{"formula": "Ca2ZnCdSi2", "sg": "C2/m", "xc": "vdW-DF-C09", "remark": "doubtful: it includes the strain energy of another functional's geometry", "energy of mixing ΔE_mix (reference states: CaZnSi and CaCdSi, both in space group P63/mmc) [meV/atom]": 7.709}
{"formula": "ordered In₁.₅Al₁.₅NSb₂", "sg": "P3m1, #156", "xc": "DFT-PBEsol", "average DOS within approximately ±0.4 eV of the Fermi level [states/eV per atom]": 0.273}
{"formula": "SrCaNCl", "sg": "R3̄m, #166", "xc": "evGW@r2SCAN", "calculated energy band gap [eV]": 3.94}
{"formula": "Hf₂V₃Cr", "sg": "R3̄m, #166", "xc": "HSE12s", "cell volume per atom [Å³ per atom]": 15.7}
{"formula": "ordered Cs₀.₅Rb₁.₅PdTe₂", "sg": "C2, #5", "xc": "DFT (r2SCAN)", "remark": "doubtful", "ε_s": 9.8}
{"formula": "Ag3PO4", "sg": "P-3m1", "xc": "PET-OMAD-S (machine-learned potential)", "remark": "without LO-TO splitting", "highest optical phonon frequency at Γ [cm-1]": 967}
{"formula": "Ta3W5", "sg": "P4/mmm", "xc": "DFT-PBEsol", "calculated energy band gap [eV]": 0.00}
{"formula": "Zr₂BTe", "sg": "R3̄m, #166", "xc": "DFT (LDA)", "average DOS within approximately ±0.2 eV of the Fermi level [states/eV per atom]": 0.456, "average band velocity magnitude at E_F [10⁵ m/s]": 4.812}
{"formula": "SrHfAu₂", "sg": "P4/mmm, #123", "xc": "HISS", "lowest q = 0 optical phonon frequency ν_opt (minus sign if imaginary) [cm-1]": 68.41}
{"formula": "SrAl₂S₄", "sg": "I422, #97", "case": "biaxial ε_∥ = -0.8%, (110) plane", "xc": "PET-OMat-S (machine-learned potential)", "lowest q = 0 optical phonon frequency ν_opt (minus sign if imaginary) [cm-1]": 54.00}
{"formula": "α-HgS", "case": "+1.5% shear, axes [0001] and [11̄00]", "xc": "rVV10", "elastic strain energy [meV/atom]": 0.316, "shear stress σ_s [GPa]": 0.271}
{"formula": "In3AlAs4", "sg": "P3m1", "xc": "DFT-PBEsol", "lowest q = 0 optical phonon frequency ν_opt (minus sign if imaginary) [cm-1]": 35.50}
{"formula": "HfNiCuIn", "sg": "F4̄3m, #216", "case": "biaxial ε_∥ = -3%, (001) plane", "xc": "DFT (r2SCAN)", "remark": "without LO-TO splitting", "highest optical phonon frequency at Γ [cm-1]": 194}
{"formula": "MgZrN₂", "sg": "I4₁/amd, #141", "xc": "hybrid DFT (HSE06)", "calculated minimum vertical band gap [eV]": 1.607}
{"formula": "NaCd2GaSeS3", "sg": "Cm", "xc": "DFT (r2SCAN)", "average distance from S to its 4 nearest neighbors [Å]": 2.529, "average distance from Se to its 4 nearest neighbors [Å]": 2.634}
{"formula": "ordered In₀.₂₅Ga₀.₅Al₀.₂₅P", "sg": "R3m, #160", "xc": "DFT (r2SCAN)", "calculated minimum vertical band gap [eV]": 1.667}
{"formula": "MgSc₂GeO₆", "sg": "R3̄, #148", "xc": "DFT (r2SCAN)", "remark": "without LO-TO splitting", "highest optical phonon frequency at Γ [cm-1]": 710}
{"formula": "Ti₂ZnAl", "sg": "P4/mmm, #123", "xc": "DFT-PBEsol", "average DOS within approximately ±0.2 eV of the Fermi level [states/eV per atom]": 0.952, "average band velocity magnitude at E_F [10⁵ m/s]": 2.815, "isotropic shear modulus μ (Hill approximation) [GPa]": 62.87, "Young's modulus (Voigt–Reuss–Hill average) [GPa]": 160.8, "single-crystal elastic constant C11 [GPa]": 171.4, "single-crystal elastic constant C12 [GPa]": 91.92}
{"formula": "TiMo3", "sg": "Fm-3m", "xc": "DFT (r2SCAN)", "average DOS within approximately ±0.2 eV of the Fermi level [states/eV per atom]": 0.782, "average band velocity magnitude at E_F [10⁵ m/s]": 5.700}
{"formula": "CaZrSb2", "sg": "R3m", "xc": "MACE-MPA-0 (machine-learned potential)", "bulk modulus K [GPa]": 50}
{"formula": "ordered SrSi₀.₅Ge₀.₅N₂", "sg": "I4̄, #82", "xc": "r2SCAN+D3(BJ)", "orientationally averaged effective hole mass (harmonic average) [m_0]": 1.314, "highest phonon frequency at q = 0 for the cell used in the calculation [cm-1]": 869.6}
{"formula": "Ti₃CN₂", "sg": "Cm, #8", "xc": "DFT-PBEsol", "remark": "doubtful", "room-temperature resistivity [micro-ohm cm]": 119.4}
{"formula": "CaBi₂S₄", "sg": "C2/m, #12", "xc": "DFT-PBEsol", "transverse wave speed c_T in a polycrystalline solid [km/s]": 1.912, "θ_D from the mean sound velocity [K]": 209.5}
{"formula": "CsNaCdSe₂", "sg": "I4̄m2, #119", "xc": "DFT-PBEsol", "lowest q = 0 optical phonon frequency ν_opt (minus sign if imaginary) [cm-1]": 43.37}
{"formula": "Sc₃Pt₂Ga", "sg": "P4/mmm, #123", "xc": "MS1", "cell volume per atom [Å³ per atom]": 18.1}
{"formula": "Hf₃SnO₈", "sg": "I4̄2m, #121", "xc": "CHGNet 0.3.0 (machine-learned potential)", "cell volume per atom [Å³ per atom]": 11.5}
{"formula": "ScRhTe", "sg": "F-43m", "xc": "hybrid DFT (HSE06)", "calculated energy band gap [eV]": 0.98}
{"formula": "CuNiP", "sg": "F4̄3m, #216", "xc": "DFT-PBEsol", "average DOS within approximately ±0.2 eV of the Fermi level [states/eV per atom]": 0.559, "average band velocity magnitude at E_F [10⁵ m/s]": 6.588, "isotropic shear modulus μ (Hill approximation) [GPa]": 60.18, "Young's modulus (Voigt–Reuss–Hill average) [GPa]": 161.8, "single-crystal elastic constant C11 [GPa]": 240.6, "single-crystal elastic constant C12 [GPa]": 140.1}
{"formula": "Mg2CdZn2Se5", "sg": "R3m", "case": "+1% biaxial strain in the (0001) plane", "xc": "DFT-PBEsol", "lowest q = 0 optical phonon frequency ν_opt (minus sign if imaginary) [cm-1]": 30.87}
{"formula": "Ba₃In₂P₄", "sg": "C2/c, #15", "xc": "DFT-PBEsol", "cell volume per atom [Å³ per atom]": 29.2}
{"formula": "ZrAuZn₂", "sg": "Fm3̄m, #225", "xc": "vdW-DF-cx", "average DOS within approximately ±0.2 eV of the Fermi level [states/eV per atom]": 0.500, "average band velocity magnitude at E_F [10⁵ m/s]": 4.448}
{"formula": "SnSSe", "sg": "I2₁2₁2₁, #24", "case": "lattice fixed to that of GeSSe", "xc": "DFT (LDA)", "calculated energy band gap [eV]": 1.21, "expt.": "SnSSe (alloy, P-3m1): band gap = 1.59 eV (nanostructure, diffuse reflectance)"}